Calculated properties

r2SCAN gives Ta$_{2}$CSi (Pmc2$_{1}$) an electron-phonon coupling constant λ of 0.610 and an electrons' mean free path at 300 K of 3.991 nm. As measured, unstrained CuSbS2 (Pnma) has a volume of 20.70 Å³/atom (diffraction). PET-OMat-S+D3(BJ) (machine-learned potential) gives chalcostibite copper antimony disulfide (+1.2% (100) biaxial strain) a volume of 20.4 Å³ per atom.